tetragonal GeMo (P4/nmm) by PBEsol+DMFT => maximum long-time d-shell magnetic moment in the paramagnetic phase 0.024 μB, max. d-shell μ_inst 1.738 μB, QP mass enhancement 1.091
trigonal Mg₄O₆SnZn (P-3m1) by PBEsol => lowest q = 0 optical phonon frequency ν_opt (minus sign if imaginary) -62.88 cm^-1, energy at which optical absorption first reaches 10 per micrometre 1.076 eV, reflectance R at λ = 589 nm 11.83 %, index of refraction at 589 nm 1.935, imaginary refractive index (589 nm) 0.405, index of refraction at 193 nm 2.347
Sr3SiO (Imma) by HSE06 => theoretical band gap E_g 0.60 eV [measured: Sr3SiO (Pnma): optical gap = 0.84 eV (from a Tauc plot for a direct gap, at room temperature, by diffuse reflectance, on a pressed powder)]
orthorhombic Ca₂SSe₂Zn (Cmc2₁) by PBEsol => polycrystalline shear wave velocity 2.027 km s⁻¹, Θ_D (elastic) 226.7 K
HgZn2Sn2Te5 (Imm2) by v2-sregTM (remark: doubtful) => density of states within about 0.2 eV of the Fermi energy 0.267 states/eV per atom
orthorhombic AlBi₂Ga₃Sb₂ (Fmm2) by HSE06 => E_f -0.14 eV per atom
tetragonal AsPbTi₂Zr₂ (I4mm), in the unit cell of Zr₂Ti₂PbSb by HSE06 => theoretical band gap E_g 0.00 eV
CdZn7O8 (P3m1) by PET-MAD-S 1.6+D3(BJ) (machine-learned potential) => mean atomic volume 12.2 Å³ per atom
orthorhombic B₄NbV (Pmmm), (1,1) superlattice by PBEsol => compression modulus 298 GPa
tetragonal CsF₄TlZn (I4mm) by PET-MAD-S 1.6 (machine-learned potential) => lowest q = 0 optical phonon frequency ν_opt (minus sign if imaginary) 36.06 cm^-1
O₂Ti-II (Pbcn), biaxial ε_∥ = -0.5%, (001) plane by HSE06 => theoretical lowest direct bandgap 4.234 eV [measured: unstrained O2Ti (anatase, I41/amd): smallest direct gap = 3.98 eV (experiment quoted from earlier work)]
orthorhombic AgCu₄Pt₄Ti (Pmmm) by r2SCAN+rVV10 => density of states within about 0.2 eV of the Fermi energy 0.481 states/eV per atom
orthorhombic AlTa₅ (Cmmm) by TM => density of states within about 0.2 eV of the Fermi energy 0.966 states/eV per atom
Ta2O5 (Pmmn), -3% uniaxial strain along [010] by PET-OMAD-S (machine-learned potential) => mean atomic volume 13.6 Å³ per atom [measured: unstrained Ta2O5 (Pmmm): volume = 12.73 Å³/atom (diffraction)]
chalcopyrite InLiTe₂ by r2SCAN => mean atomic volume 33.4 Å³ per atom
tetragonal In₂Ru (P4/mmm) by PBEsol+DMFT => maximum long-time d-shell magnetic moment in the paramagnetic phase 0.089 μB, max. d-shell μ_inst 1.452 μB, QP mass enhancement 1.136
orthorhombic GeSi₂ (Imma), [010] axis strained uniaxially by +1% by revTPSS => theoretical lowest direct bandgap 0.807 eV
rutile O₂Sn, biaxial ε_∥ = +0.75%, (100) plane by vdW-DF-C09 => strain energy 0.777 meV atom⁻¹, average in-plane normal stress (+ tensile, − compressive) 1.469 GPa
In2H2O2SeS (Pm) by PBEsol => mean atomic volume 16.2 Å³ per atom
monoclinic Cu₂GeHgS₂Te₂ (C2) by optB88-vdW => mean atomic volume 25.4 Å³ per atom
rhombohedral BiKTe₂ (R3m) by PBEsol => mean atomic volume 36.2 Å³ per atom
rhombohedral Au₂V₃Zr₃ (R32) by PET-OMat-S (machine-learned potential) => compression modulus 123 GPa
rhombohedral C₂MoV (R3m), in the unit cell of TiMoC₂ by HSE12s => theoretical band gap E_g 0.00 eV
tetragonal V₄W (I4/m) by HSE06 (remark: without LO-TO splitting) => highest phonon wavenumber at q = 0 (without LO–TO splitting) 262 cm^-1
triclinic Ag₂AlInSe₂Te₂ (P1) by GW (G0W0@PBEsol) => theoretical lowest direct bandgap 1.244 eV
triclinic AlSe₃TeTlZn (P1), (001) in-plane biaxial strain of -1.5%, no out-of-plane cell relaxation by PBEsol => theoretical lowest direct bandgap 0.274 eV
cubic ordered Mg₀.₂₅Zn₀.₇₅S (P-43m) by PET-MAD-S 1.6 (machine-learned potential) => mean atomic volume 20.3 Å³ per atom
tetragonal CdIn₂N₄Si (I-42m) by r2SCAN => E_f -0.39 eV per atom
Cu3Au-type GeMn₃, ε = +2.4% along [001], all other strain components zero by PBEsol => density of states within about 0.2 eV of the Fermi energy 1.167 states/eV per atom, avg. Fermi velocity v_F 1.843 10⁵ m/s, spin polarization near E_F 56.93 %, max. atomic spin moment m_s 1.746 μB, strain energy 5.124 meV atom⁻¹, stress along the uniaxial loading direction (positive for tension) 5.653 GPa [measured: unstrained GeMn3 (Pm-3m): ordered moment = 0.87 μB (powder, for Mn, saturation magnetisation per Mn)]
hexagonal CHfTi₂ (P6₃/mmc) by r2SCAN+SOC => E_f -0.54 eV per atom
monoclinic Li₅O₅V (C2/m) by HSE06 => theoretical band gap E_g 2.87 eV
orthorhombic Nb₃Ru (Immm) by r2SCAN (remark: without LO-TO splitting) => highest phonon wavenumber at q = 0 (without LO–TO splitting) 263 cm^-1